Simulation summary

- C14H20Cl2N2Na2O7S2 (C2): r2SCAN and r2SCAN+rVV10 refractive indices for light polarised (along b) 1.604, refractive indices for light polarised (at θ = 39° from z and φ = 180° from x) 1.641, refractive indices for light polarised (at θ = 51° from z and φ = 0° from x) 1.705
- Cd2HgMgS4 (I-42m): DFT (r2SCAN) refractive indices for light polarised (across c) 2.339, refractive indices for light polarised (along c) 2.348
- low-temperature germanium(IV) sulfide (Fdd2): r2SCAN and r2SCAN+rVV10 refractive indices for light polarised (along a) 2.235, refractive indices for light polarised (along b) 2.278, refractive indices for light polarised (along c) 2.081; vs expt.: refractive index = 2.25 (orthorhombic, single crystal, least principal value, yellow light), refractive index = 2.3 (orthorhombic, single crystal, greatest principal value, yellow light)
- Al2MgTeSe3 (P1): r2SCAN and r2SCAN+rVV10 refractive indices for light polarised (at θ = 78° from z and φ = −94° from x) 2.297, refractive indices for light polarised (at θ = 78° from z and φ = −2° from x) 2.299, refractive indices for light polarised (at θ = 17° from z and φ = 131° from x) 2.338
- β-silver(I) iodide (P63mc): r2SCAN and r2SCAN+rVV10 refractive indices for light polarised (across c) 2.155, refractive indices for light polarised (along c) 2.172; vs expt.: refractive index = 2.21 (iodyrite, single crystal, at 589 nm, in the basal plane), refractive index = 2.22 (iodyrite, single crystal, at 589 nm, along c)
- ZrPbO4 (I41md): DFT (r2SCAN) refractive indices for light polarised (across c) 2.292, refractive indices for light polarised (along c) 2.426
- BaBiO2(NO3) (Cm): DFT (r2SCAN) refractive indices for light polarised (at θ = 1° from z and φ = 180° from x) 1.797, refractive indices for light polarised (along b) 1.812, refractive indices for light polarised (along a) 1.907
- BaGa2GeS6 (P1): DFT (r2SCAN) refractive indices for light polarised (at θ = 44° from z and φ = −122° from x) 2.269, refractive indices for light polarised (at θ = 84° from z and φ = 142° from x) 2.286, refractive indices for light polarised (at θ = 46° from z and φ = 46° from x) 2.342
- WMo3S8 (P-6m2): r2SCAN and r2SCAN+rVV10 refractive indices for light polarised (across c) 3.785, refractive indices for light polarised (along c) 2.385
- LaCaPTe (R3m): DFT (r2SCAN) refractive indices for light polarised (across c) 2.927, refractive indices for light polarised (along c) 2.803
- Ag2MgSnS4 (P-42m): DFT (r2SCAN) refractive indices for light polarised (across c) 2.397, refractive indices for light polarised (along c) 2.529
- niobium(V) oxybromide (P-421m): DFT (r2SCAN) refractive indices for light polarised (across c) 2.158, refractive indices for light polarised (along c) 2.139
- melilite-type barium magnesium disilicate: DFT (r2SCAN) refractive indices for light polarised (across c) 1.669, refractive indices for light polarised (along c) 1.699
- AlCdCuS3 (Cm): DFT (r2SCAN) refractive indices for light polarised (along b) 2.430, refractive indices for light polarised (along a) 2.463, refractive indices for light polarised (at θ = 0° from z and φ = 180° from x) 2.496
- B2AsP (P-4m2): DFT (r2SCAN) refractive indices for light polarised (across c) 3.010, refractive indices for light polarised (along c) 3.018
- InYSeS (P-6m2): DFT (r2SCAN) refractive indices for light polarised (across c) 2.799, refractive indices for light polarised (along c) 2.972
- PZT 40/60 (Pmm2): DFT (r2SCAN) refractive indices for light polarised (along a) 2.427, refractive indices for light polarised (along b) 2.438, refractive indices for light polarised (along c) 2.366; vs expt.: PbZr0.4Ti0.6O3 (alloy, P4mm): refractive index = 2.5 (film, at 800 nm, ellipsometry)
- CdMgSi2P4 (I-4): DFT (r2SCAN) refractive indices for light polarised (across c) 2.945, refractive indices for light polarised (along c) 2.933
- NbN2F5 (Imm2): DFT (r2SCAN) refractive indices for light polarised (along a) 1.477, refractive indices for light polarised (along b) 1.431, refractive indices for light polarised (along c) 1.418
- RhAgBaF6 (P312): DFT (r2SCAN) refractive indices for light polarised (across c) 1.617, refractive indices for light polarised (along c) 1.545
- ZnAg2SiTe4 (I-4): DFT (r2SCAN) refractive indices for light polarised (across c) 3.047, refractive indices for light polarised (along c) 3.039
- COS (R3m): r2SCAN and r2SCAN+rVV10 refractive indices for light polarised (across c) 1.459, refractive indices for light polarised (along c) 1.825; vs expt.: COS (R3m): refractive index = 1.574 (film, at 670 nm, 50 K, two-angle laser interferometry)
- PZT 50/50 (Cm): DFT (r2SCAN) refractive indices for light polarised (at θ = 79° from z and φ = 180° from x) 2.321, refractive indices for light polarised (at θ = 11° from z and φ = 0° from x) 2.435, refractive indices for light polarised (along b) 2.458; vs expt.: PbZr0.5Ti0.5O3 (alloy, P4mm): refractive index = 2.54 (film, ellipsometry at 633 nm)
- VZn2IO7 (Pc): DFT (r2SCAN) refractive indices for light polarised (at θ = 7° from z and φ = 0° from x) 1.982, refractive indices for light polarised (along b) 2.090, refractive indices for light polarised (at θ = 83° from z and φ = 180° from x) 2.144
- CdP2 (I4122): DFT (r2SCAN) refractive indices for light polarised (across c) 3.039, refractive indices for light polarised (along c) 3.358; vs expt.: CdP2 (P43212): refractive index = 3.422 (single crystal, at 632.8 nm, in the basal plane, 293 K), refractive index = 3.281 (single crystal, at 632.8 nm, along c, 293 K)
- Mo4SrBa3O16 (P1): DFT (r2SCAN) refractive indices for light polarised (at θ = 68° from z and φ = 86° from x) 1.840, refractive indices for light polarised (at θ = 86° from z and φ = −6° from x) 1.845, refractive indices for light polarised (at θ = 23° from z and φ = −105° from x) 1.845
- MgCdTe2 (Pmc21): DFT (r2SCAN) refractive indices for light polarised (along a) 2.445, refractive indices for light polarised (along b) 2.431, refractive indices for light polarised (along c) 2.455
- PNF2 (Cmc21): r2SCAN and r2SCAN+rVV10 refractive indices for light polarised (along a) 1.415, refractive indices for light polarised (along b) 1.477, refractive indices for light polarised (along c) 1.640; vs expt.: PNF2 (P21/c): refractive index = 1.37 (at 589 nm, least principal value), refractive index = 1.428 (at 589 nm, middle principal value, 293 K)
- SiSeS (Ima2): r2SCAN and r2SCAN+rVV10 refractive indices for light polarised (along a) 2.316, refractive indices for light polarised (along b) 1.928, refractive indices for light polarised (along c) 1.972
- WCu2Te4 (I-42m): r2SCAN and r2SCAN+rVV10 refractive indices for light polarised (across c) 3.331, refractive indices for light polarised (along c) 3.077
- ZnCdMg2Se4 (I-42m): r2SCAN and r2SCAN+rVV10 refractive indices for light polarised (across c) 2.295, refractive indices for light polarised (along c) 2.259
- W2TeSe3 (P3m1): DFT (r2SCAN) refractive indices for light polarised (across c) 3.937, refractive indices for light polarised (along c) 2.606